Relaxed structures from a DFT study of interstitial Pd in WO3 (P21/c)

They can include metastable forms and reference structures, such as a clean host or a free molecule. Learned potentials proposed many of the starting structures, and made any amorphous part.

A periodic cell (O120PdW40, charge -1, atomic moments summing to 1 μB), relaxed in r2SCAN:
161
Lattice="5.0934 -10.3897 7.7434 -10.3788 -5.1948 -7.7494 5.4774 -10.3897 -7.7316" pbc="T T T"
W -3.649 -14.368 -13.809
O -3.689 -14.605 -11.663
O -1.038 -16.551 -11.56
O -6.303 -11.339 -11.571
O 0.059 -18.336 -9.896
O -2.571 -18.005 -9.905
W -3.714 -14.255 -9.941
W 1.532 -14.294 -9.907
O -5.215 -13.137 -9.906
O 0.065 -13.14 -9.899
O -2.557 -12.802 -9.91
W -1.07 -22.07 -9.4
O -2.25 -20.603 -9.441
W -1.111 -16.882 -9.399
O -4.865 -15.737 -9.44
O 0.403 -15.746 -9.426
O -2.247 -15.4 -9.432
W -6.35 -11.665 -9.404
W -1.074 -11.662 -9.395
O -4.871 -10.539 -9.419
O -7.532 -10.214 -9.439
O -2.25 -10.21 -9.429
O 1.52 -19.141 -7.772
O -3.771 -13.943 -7.774
O 1.508 -13.943 -7.78
O -3.763 -8.746 -7.769
O -1.125 -22.397 -7.676
O -1.135 -17.21 -7.675
O -6.407 -12.018 -7.684
O -1.118 -12.01 -7.672
O 4.159 -12.034 -7.673
O -6.411 -6.813 -7.679
O -0.088 -20.55 -6.059
W 1.436 -19.555 -6.069
O -2.681 -15.758 -6.053
O 2.605 -15.765 -6.067
O -0.081 -15.363 -6.063
O 5.197 -15.366 -6.057
W -3.836 -14.358 -6.072
W 1.442 -14.364 -6.076
O 2.608 -10.576 -6.059
O -5.368 -10.164 -6.064
O -0.082 -10.163 -6.059
W -3.836 -9.166 -6.069
W 1.455 -9.177 -6.072
O -7.968 -5.38 -6.053
O 2.598 -20.951 -6.04
O -2.682 -10.573 -6.045
O 5.204 -10.176 -6.05
O -5.369 -4.977 -6.039
O 0.363 -23.156 -5.554
O 0.371 -12.765 -5.551
O -4.918 -7.568 -5.551
O 2.954 -23.555 -5.532
W -1.162 -22.158 -5.528
O -2.323 -18.362 -5.542
O 2.961 -18.358 -5.531
O 0.366 -17.952 -5.547
W -1.168 -16.963 -5.527
W 4.111 -16.959 -5.523
O -2.313 -13.161 -5.533
O 2.965 -13.171 -5.55
O -4.911 -12.757 -5.546
O 5.653 -12.771 -5.536
W -6.437 -11.76 -5.533
W -1.156 -11.762 -5.532
W 4.128 -11.776 -5.526
O -7.607 -7.986 -5.544
O -2.302 -7.986 -5.537
O 2.968 -7.973 -5.532
O 0.387 -7.57 -5.536
W -6.458 -6.587 -5.529
W -1.142 -6.588 -5.518
O 1.396 -19.803 -3.916
O -3.887 -14.621 -3.921
O 1.42 -14.632 -3.941
O 6.683 -14.626 -3.914
O -3.892 -9.409 -3.925
O 1.396 -9.425 -3.932
O -3.884 -4.234 -3.912
O 4.052 -21.73 -3.813
O -1.225 -16.544 -3.825
O 4.061 -16.538 -3.823
O 4.053 -11.364 -3.821
O -6.504 -11.343 -3.832
O -1.197 -11.344 -3.82
O -1.215 -6.154 -3.82
W 1.373 -19.464 -2.194
W 6.676 -19.471 -2.19
O -0.126 -18.338 -2.152
O 5.169 -18.334 -2.157
O -2.754 -18.005 -2.167
O 2.538 -18.005 -2.166
O 7.828 -18.007 -2.163
W -3.952 -14.328 -2.192
W 1.37 -14.322 -2.217
W 6.654 -14.298 -2.189
O -0.137 -13.167 -2.196
O -5.41 -13.146 -2.161
O 5.159 -13.14 -2.166
O -2.767 -12.806 -2.171
W -3.929 -9.067 -2.202
W 1.381 -9.037 -2.22
O -0.12 -7.935 -2.183
O -2.757 -7.61 -2.169
O 2.54 -7.6 -2.196
W 1.365 -3.898 -2.192
O -0.127 -2.758 -2.168
O -2.762 -2.43 -2.168
O 2.518 -12.813 -2.133
O 5.503 -20.928 -1.687
O 8.127 -20.612 -1.679
W -1.287 -16.887 -1.663
W 4.023 -16.892 -1.655
O -5.076 -15.754 -1.706
O 0.219 -15.745 -1.7
O 5.499 -15.736 -1.679
O -2.443 -15.406 -1.7
O 2.844 -15.416 -1.712
W -1.341 -11.712 -1.708
W 4.045 -11.673 -1.675
O -5.064 -10.54 -1.692
O -2.436 -10.214 -1.72
O 2.856 -10.202 -1.71
W -1.282 -6.48 -1.66
O 0.214 -5.348 -1.683
O -2.445 -5.018 -1.683
O 0.224 -10.504 -1.648
Pd 1.152 -11.825 -0.264
O 6.61 -19.137 -0.027
O -3.958 -13.956 -0.038
O 1.362 -13.975 0.016
O 6.596 -13.946 -0.021
O 1.334 -8.72 -0.027
O 1.321 -3.558 -0.031
O 3.972 -17.207 0.072
O -1.342 -12.015 0.051
O 3.996 -12.007 0.063
O -1.314 -6.834 0.06
O 2.404 -15.797 1.729
O 7.691 -15.766 1.696
O 5.001 -15.361 1.694
W 6.534 -14.369 1.679
O 2.403 -10.582 1.659
O -0.264 -10.171 1.685
O 5.012 -10.158 1.7
W 1.256 -9.138 1.677
O 2.407 -5.386 1.688
W 1.25 -3.987 1.668
W 1.262 -14.405 1.753
O 2.777 -13.165 2.211
O 0.154 -12.77 2.208
O 5.461 -12.762 2.214
W -1.37 -11.762 2.22
W 3.94 -11.761 2.218
O 2.785 -7.978 2.204
O 0.174 -7.569 2.198
O 6.495 -14.62 3.828
O 1.227 -9.422 3.817
O 3.858 -11.341 3.918
W 3.791 -11.716 6.076

A periodic cell (O120PdW40, charge +1, atomic moments summing to 1 μB), relaxed in r2SCAN:
161
Lattice="5.0934 -10.3897 7.7434 -10.3788 -5.1948 -7.7494 5.4774 -10.3897 -7.7316" pbc="T T T"
W -3.648 -14.376 -13.818
O -3.707 -14.615 -11.656
O -1.013 -16.562 -11.559
O -6.289 -11.367 -11.566
W -3.733 -14.185 -9.952
O 0.01 -18.39 -9.914
O -2.58 -17.998 -9.94
W 1.545 -14.18 -9.947
O -5.269 -13.203 -9.908
O 0.02 -13.189 -9.904
O -2.58 -12.798 -9.943
W -1.052 -21.99 -9.393
O -2.222 -20.598 -9.437
W -1.061 -16.786 -9.403
O -4.831 -15.796 -9.407
O 0.458 -15.784 -9.423
O -2.232 -15.4 -9.437
W -6.344 -11.6 -9.404
W -1.061 -11.586 -9.39
O -4.824 -10.601 -9.419
O -7.513 -10.209 -9.449
O -2.23 -10.206 -9.43
O 1.517 -19.157 -7.788
O -3.757 -13.957 -7.788
O 1.531 -13.948 -7.8
O -3.77 -8.765 -7.792
O -1.124 -22.399 -7.686
O -1.135 -17.206 -7.697
O -6.422 -12.01 -7.696
O -1.144 -12.012 -7.685
O 4.142 -12.022 -7.673
O -6.414 -6.803 -7.693
O -0.087 -20.56 -6.065
W 1.418 -19.546 -6.078
O -0.077 -15.371 -6.095
O 5.2 -15.367 -6.063
W -3.838 -14.364 -6.083
W 1.423 -14.353 -6.092
O -5.36 -10.177 -6.072
O -0.074 -10.177 -6.07
O 5.213 -10.183 -6.062
W -3.841 -9.166 -6.085
W 1.456 -9.191 -6.074
O 2.591 -20.963 -6.028
O -2.676 -15.768 -6.041
O 2.602 -15.765 -6.047
O -2.675 -10.569 -6.039
O 2.613 -10.582 -6.033
O -7.955 -5.38 -6.048
O -5.356 -4.977 -6.043
O 0.377 -23.163 -5.564
O -2.301 -18.383 -5.551
O 0.379 -17.954 -5.576
O -4.908 -12.775 -5.572
O 0.37 -12.768 -5.584
O 5.662 -12.773 -5.558
O -2.315 -7.972 -5.556
O -4.917 -7.575 -5.578
O 0.38 -7.577 -5.561
O 2.964 -23.56 -5.524
W -1.156 -22.178 -5.527
O 2.972 -18.373 -5.544
W -1.174 -16.969 -5.541
W 4.077 -16.942 -5.53
O -2.314 -13.173 -5.534
O 2.972 -13.178 -5.537
W -6.435 -11.767 -5.532
W -1.17 -11.766 -5.538
W 4.132 -11.791 -5.527
O -7.602 -7.989 -5.545
O 2.978 -7.988 -5.532
W -6.461 -6.594 -5.534
W -1.14 -6.591 -5.533
O 1.379 -14.628 -3.954
O 1.388 -19.799 -3.92
O -3.904 -14.622 -3.918
O 6.676 -14.612 -3.91
O -3.9 -9.409 -3.929
O 1.383 -9.418 -3.921
O -3.908 -4.197 -3.938
O 4.075 -21.746 -3.803
O -1.207 -16.56 -3.835
O 4.071 -16.555 -3.821
O -6.471 -11.359 -3.825
O -1.187 -11.353 -3.827
O 4.095 -11.368 -3.812
O -1.202 -6.171 -3.827
W 1.347 -19.388 -2.212
W 6.644 -19.383 -2.193
O -0.185 -18.401 -2.174
O 5.113 -18.387 -2.153
O -2.775 -17.997 -2.196
O 2.512 -18.003 -2.189
O 7.806 -17.994 -2.179
W -3.936 -14.205 -2.211
W 1.341 -14.227 -2.246
W 6.651 -14.203 -2.202
O -5.457 -13.199 -2.172
O -0.169 -13.202 -2.193
O 5.118 -13.199 -2.155
O -2.772 -12.804 -2.209
O 2.515 -12.833 -2.22
W -3.942 -8.992 -2.222
W 1.347 -8.993 -2.216
O -0.185 -8.008 -2.175
O -2.781 -7.603 -2.205
O 2.509 -7.61 -2.2
W 1.35 -3.812 -2.208
O -0.173 -2.804 -2.161
O -2.766 -2.407 -2.213
O 5.553 -20.98 -1.656
O 8.154 -20.601 -1.684
W -1.265 -16.804 -1.664
W 4.034 -16.796 -1.651
O 0.265 -15.813 -1.711
O 5.55 -15.791 -1.671
O -2.416 -15.4 -1.704
O 2.859 -15.414 -1.713
W -1.274 -11.599 -1.685
W 4.045 -11.604 -1.699
O -5.009 -10.597 -1.68
O -2.413 -10.199 -1.718
O 2.864 -10.211 -1.714
W -1.261 -6.4 -1.669
O 0.266 -5.404 -1.681
O -2.423 -5.006 -1.717
O -5.012 -15.788 -1.642
O 0.284 -10.615 -1.648
O 1.289 -14.004 -0.076
O 6.626 -19.154 -0.034
O -3.943 -13.955 -0.046
O 6.619 -13.969 -0.037
O -1.338 -12 0.031
O 3.899 -12.017 0.039
O 1.32 -8.741 -0.045
O -1.338 -6.811 0.037
O 1.335 -3.577 -0.045
O 3.953 -17.189 0.063
Pd 1.553 -11.911 0.323
O 2.414 -15.754 1.709
O 7.695 -15.786 1.706
O 5.011 -15.364 1.685
W 1.249 -14.389 1.712
W 6.549 -14.39 1.667
O 2.417 -10.527 1.72
O -0.282 -10.15 1.704
O 5.02 -10.179 1.665
W 1.214 -9.091 1.677
O 2.417 -5.384 1.704
W 1.25 -3.998 1.659
O 0.159 -12.744 2.134
O 5.494 -12.756 2.182
W -1.405 -11.74 2.218
O 2.777 -7.963 2.207
O 0.175 -7.542 2.159
O 2.818 -13.171 2.272
W 3.982 -11.77 2.253
O 6.484 -14.604 3.825
O 1.196 -9.392 3.829
O 3.946 -11.327 3.948
W 3.847 -11.597 6.099

A periodic cell (O120PdW40, charge +3, atomic moments summing to 0.9 μB), relaxed in r2SCAN with forces of up to 0.16 eV/Å left:
161
Lattice="5.0934 -10.3897 7.7434 -10.3788 -5.1948 -7.7494 5.4774 -10.3897 -7.7316" pbc="T T T"
W -3.735 -14.278 -13.815
O -3.726 -14.583 -11.655
O -1.025 -16.541 -11.552
O -6.3 -11.359 -11.564
O 0.001 -18.401 -9.908
O -2.607 -17.981 -9.931
W -3.778 -14.202 -9.942
W 1.5 -14.245 -9.933
O -5.306 -13.206 -9.914
O 0.009 -13.221 -9.919
O -2.603 -12.809 -9.885
O -7.484 -10.189 -9.463
W -1.072 -21.959 -9.408
O -2.21 -20.569 -9.444
W -1.099 -16.796 -9.388
O -4.857 -15.817 -9.432
O 0.463 -15.816 -9.408
O -2.236 -15.401 -9.433
W -6.311 -11.577 -9.406
W -1.06 -11.593 -9.43
O -4.786 -10.609 -9.412
O 0.47 -10.627 -9.425
O -2.195 -10.206 -9.378
O 1.524 -19.18 -7.774
O -3.784 -13.988 -7.793
O -3.766 -8.776 -7.761
O -1.14 -22.383 -7.705
O -1.145 -17.198 -7.684
O 1.465 -13.937 -7.745
O -1.069 -12.068 -7.67
O -6.414 -11.997 -7.705
O 4.147 -12.037 -7.699
O -6.474 -6.824 -7.698
W 1.451 -19.578 -6.06
W -3.874 -14.414 -6.093
O -0.035 -10.204 -6.118
O 5.216 -10.176 -6.084
W 1.464 -9.193 -6.093
O 2.609 -20.976 -6
O -0.074 -20.562 -6.042
O -2.695 -15.79 -6.037
O 2.617 -15.75 -6.039
O -0.091 -15.362 -6.032
O 5.224 -15.382 -6.048
W 1.427 -14.366 -6.043
O -2.679 -10.596 -5.978
O 2.637 -10.585 -6.043
O -5.332 -10.187 -6.033
W -3.958 -9.017 -6.033
O -7.988 -5.361 -6.005
W -1.317 -11.729 -5.731
O 0.365 -23.131 -5.596
O -2.324 -18.379 -5.552
O 0.362 -17.973 -5.563
O -2.289 -13.218 -5.568
O -4.904 -12.791 -5.578
O 5.693 -12.762 -5.575
O -4.935 -7.535 -5.608
O 2.97 -23.581 -5.522
W -1.226 -22.119 -5.534
O 2.964 -18.359 -5.53
W -1.164 -16.983 -5.517
W 4.11 -16.963 -5.509
O 3.01 -13.201 -5.505
W -6.449 -11.806 -5.541
W 4.142 -11.801 -5.528
O -7.585 -7.988 -5.527
O -2.3 -8.009 -5.543
O 2.979 -7.979 -5.53
O 0.381 -7.605 -5.545
W -1.144 -6.604 -5.513
W -6.589 -6.488 -5.536
O 0.486 -12.732 -5.349
O 1.429 -19.786 -3.885
O 1.423 -14.758 -3.873
O -3.914 -14.623 -3.925
O 6.677 -14.606 -3.91
O -1.11 -11.324 -3.894
O 1.404 -9.497 -3.902
O -3.878 -9.385 -3.906
O -3.895 -4.243 -3.907
O 4.067 -21.781 -3.766
O -1.215 -16.579 -3.806
O 4.089 -16.565 -3.798
O -6.494 -11.395 -3.832
O 4.1 -11.342 -3.833
O -1.204 -6.193 -3.808
Pd 0.786 -11.812 -3.485
O 2.393 -12.713 -2.389
W 1.355 -19.366 -2.183
W 6.682 -19.403 -2.2
O -0.17 -18.402 -2.154
O -2.797 -18.002 -2.176
O 7.796 -17.988 -2.19
W 1.367 -14.434 -2.155
W -4.031 -14.297 -2.209
W 6.608 -14.178 -2.211
O -0.185 -13.275 -2.189
O -5.465 -13.209 -2.182
O 5.063 -13.226 -2.192
O -2.797 -12.805 -2.182
W -3.966 -8.999 -2.191
W 1.37 -8.962 -2.176
O -0.195 -8.046 -2.156
O -2.789 -7.599 -2.16
O 2.474 -7.571 -2.212
W 1.305 -3.893 -2.201
O -0.177 -2.832 -2.174
O -2.788 -2.43 -2.168
O 5.113 -18.419 -2.149
O 2.514 -17.967 -2.144
O 0.34 -10.782 -1.821
O 8.169 -20.599 -1.69
W -1.384 -16.864 -1.671
O -5.019 -15.833 -1.713
O 0.259 -15.839 -1.669
O 5.581 -15.811 -1.662
O -2.412 -15.377 -1.694
O 2.932 -15.361 -1.662
W 3.982 -11.611 -1.687
O -4.986 -10.616 -1.696
O -2.374 -10.188 -1.668
O 2.874 -10.173 -1.684
O 0.281 -5.442 -1.695
O -2.406 -5.007 -1.666
W 4.1 -16.854 -1.647
W -1.424 -11.7 -1.628
W -1.297 -6.431 -1.648
O 6.642 -19.157 -0.052
O -3.968 -13.958 -0.058
O 6.587 -13.961 -0.054
O 1.261 -8.841 -0.083
O 1.353 -13.969 -0.049
O 3.888 -12.057 0.01
O 1.333 -3.595 -0.05
O 3.994 -17.223 0.061
O -1.357 -12.028 0.08
O -1.322 -6.824 0.056
O 2.427 -15.79 1.712
O 7.696 -15.761 1.706
O -0.262 -15.385 1.658
O 5.026 -15.39 1.692
W 1.26 -14.402 1.658
W 6.51 -14.34 1.656
O 2.389 -10.583 1.698
O -0.287 -10.192 1.718
O 4.987 -10.201 1.652
W 1.218 -9.187 1.656
O 2.445 -5.38 1.704
W 1.262 -3.999 1.659
O 2.767 -13.197 2.21
O 0.169 -12.787 2.182
O 5.446 -12.771 2.15
W -1.358 -11.803 2.246
W 3.891 -11.787 2.2
O 2.771 -7.997 2.161
O 0.17 -7.585 2.156
O 6.477 -14.616 3.828
O 1.213 -9.409 3.824
O 3.871 -11.379 3.908
W 3.778 -11.673 6.067

A periodic cell (O48PdW16, charge +4), relaxed in r2SCAN with forces of up to 0.23 eV/Å left:
65
Lattice="0 -10.3897 0 10.5708 0 0.0118 5.0934 -5.1948 7.7434" pbc="T T T"
O 1.238 -8.701 0.046
O 4.03 -6.835 0.046
O 9.335 -6.901 0.104
O 3.929 -1.74 0.137
O 9.265 -1.666 0.055
O 10.412 -5.059 1.627
W 1.314 -4.02 1.648
O 7.762 -10.571 1.723
O 2.455 -10.522 1.734
O 5.055 -10.228 1.727
W 6.549 -9.247 1.687
O 2.554 -5.337 1.704
O 5.134 -4.998 1.692
W 6.451 -3.779 1.708
O 10.356 -10.181 1.779
W 1.225 -9.084 1.755
O 7.754 -5.358 1.809
W 9.083 -6.495 2.09
O 2.85 -7.972 2.237
O 8.127 -7.994 2.199
O 5.559 -7.6 2.177
W 4.026 -6.604 2.242
O 8.078 -2.791 2.232
O 5.427 -2.35 2.238
W 9.282 -11.816 2.259
W 3.792 -11.701 2.315
O 10.778 -2.457 2.262
O 2.745 -2.761 2.373
O 10.893 -7.513 2.531
O 11.923 -9.551 3.929
O 6.527 -9.429 3.85
O 3.98 -6.159 3.941
O 9.311 -6.038 3.927
O 6.544 -4.242 3.903
O 9.189 -11.393 3.961
O 3.878 -11.295 4.022
O 11.8 -4.569 3.978
Pd 11.167 -6.533 4.415
O 10.269 -7.962 5.404
O 12.772 -7.46 5.403
O 12.879 -12.747 5.546
O 4.912 -13.251 5.586
O 10.232 -13.216 5.557
O 7.597 -12.828 5.636
W 11.871 -9.263 5.645
W 6.389 -9.045 5.552
O 4.895 -8.065 5.567
O 7.598 -7.587 5.569
W 6.475 -3.911 5.606
W 11.754 -14.139 5.673
W 14.534 -11.727 6.105
W 9.033 -11.633 6.094
O 5.414 -10.655 6.104
O 10.648 -10.564 6.079
O 7.964 -10.201 6.094
W 14.388 -6.394 6.108
O 10.74 -5.581 6.076
O 5.417 -5.451 6.101
O 13.333 -4.956 6.14
O 13.368 -10.173 6.193
W 8.972 -6.529 6.203
O 8.028 -4.999 6.216
O 11.674 -14.046 7.666
O 6.465 -8.745 7.706
O 11.709 -8.692 7.722

A periodic cell (O48PdW16, charge +4), relaxed in HSE06 with forces of up to 0.13 eV/Å left:
65
Lattice="0 -10.3897 0 10.5708 0 0.0118 5.0934 -5.1948 7.7434" pbc="T T T"
O 9.318 -6.766 0.047
O 3.977 -1.62 0.036
O 6.509 -8.726 0.08
O 4.043 -6.86 0.097
O 9.198 -1.708 0.128
O 5.173 -5.095 1.63
O 10.387 -10.266 1.743
W 1.269 -9.249 1.675
O 10.466 -5.027 1.732
W 6.613 -4.024 1.651
W 1.156 -3.768 1.694
O 2.517 -10.524 1.762
O 7.779 -10.474 1.772
O 5.109 -10.207 1.82
W 6.504 -9.072 1.778
O 2.516 -5.312 1.827
O 7.883 -5.293 1.751
O 10.822 -7.631 2.139
W 3.802 -6.474 2.084
O 2.825 -7.944 2.164
O 8.123 -7.935 2.2
W 9.319 -6.605 2.245
O 2.759 -2.75 2.181
O 5.455 -2.494 2.213
O 10.669 -2.385 2.208
W 3.996 -11.819 2.253
W 9.065 -11.687 2.319
O 7.994 -2.718 2.345
O 5.602 -7.526 2.542
O 6.66 -9.53 3.934
O 11.784 -9.387 3.861
O 9.287 -6.214 3.943
O 4.044 -6.052 3.921
O 11.828 -4.185 3.919
O 3.914 -11.461 3.954
O 9.168 -11.333 4.021
O 6.502 -4.567 4.001
Pd 5.865 -6.541 4.422
O 4.973 -7.958 5.389
O 7.463 -7.455 5.415
O 4.971 -13.215 5.598
O 10.215 -13.228 5.63
O 7.612 -12.776 5.561
W 6.584 -9.259 5.635
W 11.661 -9.05 5.554
O 10.188 -8.058 5.614
O 12.897 -7.627 5.605
W 11.761 -3.905 5.613
W 6.478 -14.148 5.67
O 12.907 -12.865 5.692
O 5.335 -10.535 6.035
O 13.219 -10.242 6.047
W 9.244 -11.73 6.104
W 14.323 -11.632 6.098
O 10.665 -10.638 6.09
W 9.106 -6.39 6.096
O 5.438 -5.593 6.051
O 10.683 -5.432 6.078
O 8.047 -4.966 6.104
O 8.051 -10.196 6.161
W 14.245 -6.537 6.202
O 13.281 -5.035 6.184
O 6.408 -14.098 7.66
O 11.771 -8.795 7.717
O 6.402 -8.722 7.714

A periodic cell (O48PdW16, charge +3, net moment 1 μB), relaxed in HSE06:
65
Lattice="0 -10.3897 0 10.5708 0 0.0118 5.0934 -5.1948 7.7434" pbc="T T T"
O 9.127 -1.638 0.015
O 1.163 -8.735 0.051
O 3.913 -6.809 0.058
O 9.295 -6.768 0.093
O 3.889 -1.529 0.107
W 6.537 -9.219 1.682
O 5.081 -5.001 1.701
O 10.394 -5.034 1.655
W 1.294 -3.994 1.662
W 6.37 -3.771 1.716
O 7.745 -10.55 1.81
O 2.415 -10.466 1.785
O 5.048 -10.206 1.756
O 10.308 -10.193 1.79
W 11.712 -9.079 1.763
O 2.513 -5.313 1.799
O 7.707 -5.322 1.831
O 8.091 -7.945 2.14
O 5.504 -7.6 2.101
W 9.032 -6.446 2.055
O 10.715 -2.424 2.099
W 9.21 -11.822 2.248
O 2.788 -7.957 2.203
W 3.973 -6.619 2.219
O 8.011 -2.784 2.198
O 5.363 -2.337 2.171
W 3.757 -11.635 2.287
O 2.721 -2.691 2.265
O 10.845 -7.52 2.467
O 11.768 -9.508 3.947
O 6.516 -9.337 3.861
O 3.981 -6.241 3.919
O 9.279 -6.091 3.884
O 6.395 -4.167 3.89
O 11.768 -4.224 3.896
O 9.203 -11.53 3.964
O 3.837 -11.295 3.997
Pd 11.133 -6.591 4.308
O 12.757 -7.476 5.398
O 4.85 -13.149 5.612
O 12.855 -12.697 5.609
W 6.63 -9.132 5.576
O 10.172 -8.028 5.612
O 7.601 -7.545 5.59
W 6.231 -3.922 5.597
W 11.955 -3.846 5.626
O 10.208 -13.281 5.737
O 7.514 -12.843 5.678
W 11.598 -9.261 5.656
O 4.933 -8.038 5.696
O 7.989 -10.229 5.943
W 14.377 -6.681 6.039
O 10.696 -5.556 5.953
O 13.307 -4.958 5.979
W 9.042 -11.953 6.071
W 14.427 -11.534 6.104
O 5.354 -10.567 6.056
O 10.582 -10.647 6.079
O 5.281 -5.413 6.057
O 7.925 -4.951 6.11
O 13.269 -10.122 6.155
W 8.952 -6.39 6.166
O 11.718 -14.113 7.696
O 6.526 -8.826 7.707
O 11.659 -8.741 7.737

A periodic cell (O48PdW16, charge +2), relaxed in HSE06 with forces of up to 0.17 eV/Å left:
65
Lattice="0 -10.3897 0 10.5708 0 0.0118 5.0934 -5.1948 7.7434" pbc="T T T"
O 3.702 -6.793 0.006
O 9.197 -6.724 0.016
O 3.945 -1.563 0.048
O 9.169 -1.572 0.084
Pd 1.722 -6.871 0.574
O 5.043 -5.049 1.621
W 6.499 -4.027 1.649
O 5.045 -10.22 1.684
O 10.335 -10.187 1.689
W 6.502 -9.178 1.663
O 10.314 -4.965 1.709
W 1.168 -3.883 1.666
O 2.423 -10.609 1.753
O 7.723 -10.569 1.8
W 1.258 -9.278 1.786
O 2.404 -5.408 1.773
O 7.738 -5.386 1.782
O 10.847 -7.475 1.91
O 8.112 -8.015 2.145
O 5.505 -7.559 2.071
O 2.804 -2.822 2.147
O 5.498 -2.431 2.097
O 10.751 -2.344 2.066
W 3.964 -11.843 2.176
W 9.111 -11.799 2.196
W 9.156 -6.579 2.178
O 8.066 -2.828 2.225
W 3.948 -6.629 2.297
O 2.912 -8.076 2.443
O 6.412 -9.319 3.802
O 11.655 -9.339 3.808
O 6.394 -4.244 3.805
O 11.718 -4.138 3.818
O 3.933 -11.458 3.869
O 9.227 -11.437 3.907
O 9.249 -6.315 3.888
O 4.023 -6.149 3.956
O 7.614 -12.87 5.465
W 6.421 -8.977 5.51
O 12.901 -7.632 5.535
W 6.463 -3.84 5.496
W 11.726 -3.807 5.527
O 4.944 -13.189 5.638
O 12.905 -12.85 5.561
W 11.768 -8.985 5.552
O 4.911 -7.964 5.648
O 7.616 -7.651 5.565
O 10.211 -13.181 5.667
O 10.223 -8.017 5.687
O 7.89 -10.27 5.893
O 13.167 -10.273 5.904
O 7.901 -5.093 5.945
W 9.113 -11.589 5.999
W 14.413 -11.628 6.046
O 5.295 -10.56 6.02
O 10.586 -5.38 6.025
O 13.185 -5.073 5.978
O 10.566 -10.587 6.096
W 9.136 -6.431 6.079
W 14.422 -6.38 6.128
O 5.311 -5.351 6.155
O 11.728 -14.059 7.705
O 6.518 -13.952 7.733
O 6.439 -8.85 7.691
O 11.773 -8.865 7.695

A periodic cell (O48PdW16, charge +1, net moment 1 μB), relaxed in HSE06 with forces of up to 0.12 eV/Å left:
65
Lattice="0 -10.3897 0 10.5708 0 0.0118 5.0934 -5.1948 7.7434" pbc="T T T"
O 3.879 -6.796 0.021
O 9.223 -6.76 0.033
O 3.947 -1.574 0.052
O 9.203 -1.582 0.066
Pd 1.58 -6.725 0.337
O 5.052 -5.036 1.642
W 6.519 -4.017 1.645
O 5.055 -10.217 1.694
O 10.345 -10.213 1.706
W 1.252 -9.235 1.707
W 6.503 -9.155 1.668
O 10.326 -4.998 1.729
W 1.189 -3.904 1.675
O 2.454 -10.556 1.762
O 7.738 -10.54 1.777
O 7.743 -5.361 1.757
O 2.447 -5.327 1.78
O 5.462 -7.579 2.102
O 10.747 -7.577 2.075
O 5.473 -2.422 2.107
O 10.732 -2.374 2.106
W 3.954 -11.813 2.197
W 9.133 -11.776 2.204
O 8.053 -7.976 2.175
W 3.914 -6.592 2.244
W 9.183 -6.59 2.215
O 2.77 -2.767 2.169
O 8.048 -2.792 2.204
O 2.815 -8.008 2.309
O 6.438 -9.357 3.819
O 11.707 -9.379 3.824
O 6.426 -4.227 3.804
O 11.738 -4.167 3.832
O 3.941 -11.44 3.897
O 9.201 -11.424 3.912
O 9.207 -6.261 3.917
O 3.964 -6.179 3.926
O 7.629 -12.878 5.512
W 6.443 -9 5.522
W 11.764 -9.012 5.536
O 12.913 -7.649 5.534
W 6.469 -3.856 5.503
W 11.74 -3.823 5.536
O 4.947 -13.2 5.625
O 10.223 -13.193 5.628
O 12.915 -12.858 5.569
O 4.92 -7.996 5.627
O 7.625 -7.662 5.571
O 10.226 -8.009 5.65
O 13.188 -10.282 5.95
W 9.142 -11.615 6.036
O 5.311 -10.578 6.041
O 7.902 -10.281 5.952
O 10.592 -5.382 6.044
O 7.904 -5.103 5.959
O 13.186 -5.087 5.993
W 14.416 -11.638 6.061
O 10.593 -10.584 6.062
W 9.145 -6.442 6.085
W 14.416 -6.418 6.103
O 5.308 -5.388 6.074
O 6.453 -14.056 7.692
O 11.716 -14.031 7.706
O 6.423 -8.822 7.702
O 11.752 -8.844 7.689

A periodic cell (O48PdW16), relaxed in HSE06 with forces of up to 0.26 eV/Å left:
65
Lattice="0 -10.3897 0 10.5708 0 0.0118 5.0934 -5.1948 7.7434" pbc="T T T"
O 3.968 -6.762 0.031
O 9.273 -6.759 0.056
O 3.977 -1.754 0.061
O 9.256 -1.545 0.066
O 5.086 -10.249 1.722
W 1.205 -9.206 1.685
W 6.598 -9.144 1.681
O 2.446 -5.354 1.735
O 7.729 -5.347 1.742
O 5.036 -5.038 1.729
W 1.274 -3.969 1.668
W 6.517 -4.01 1.669
O 2.385 -10.58 1.769
O 7.738 -10.55 1.788
O 10.287 -10.204 1.781
O 10.339 -5.013 1.75
O 2.738 -7.968 2.105
O 5.415 -7.628 2.102
O 8.029 -2.779 2.138
O 10.72 -2.405 2.124
W 3.943 -11.793 2.205
W 9.191 -11.81 2.216
O 8.034 -7.936 2.156
O 10.711 -7.602 2.184
W 3.904 -6.598 2.199
W 9.236 -6.547 2.237
O 2.747 -2.774 2.171
O 5.434 -2.439 2.182
O 6.492 -9.332 3.832
O 11.783 -9.344 3.841
O 6.471 -4.17 3.821
O 11.782 -4.155 3.82
O 9.162 -11.482 3.933
O 3.887 -11.406 3.898
O 3.879 -6.272 3.906
O 9.163 -6.202 3.937
W 6.476 -8.984 5.541
W 11.728 -8.986 5.549
W 6.403 -3.798 5.522
W 11.773 -3.821 5.528
O 4.908 -13.171 5.571
O 10.241 -13.202 5.643
O 7.601 -12.841 5.608
O 12.914 -12.825 5.59
O 4.944 -7.988 5.631
O 10.25 -7.966 5.612
O 7.632 -7.627 5.616
O 12.919 -7.639 5.627
O 5.317 -10.561 6.017
O 10.595 -10.572 6.002
O 7.92 -10.257 5.99
O 13.194 -10.25 6.032
O 5.32 -5.384 5.998
O 10.7 -5.43 5.973
O 7.869 -5.065 5.97
O 13.248 -5.048 5.98
W 9.128 -11.608 6.055
W 14.409 -11.583 6.1
W 9.145 -6.374 6.146
W 14.421 -6.427 6.095
Pd 9.021 -14.606 7.683
O 6.307 -14.053 7.708
O 11.794 -14.051 7.704
O 6.419 -8.835 7.703
O 11.66 -8.842 7.708
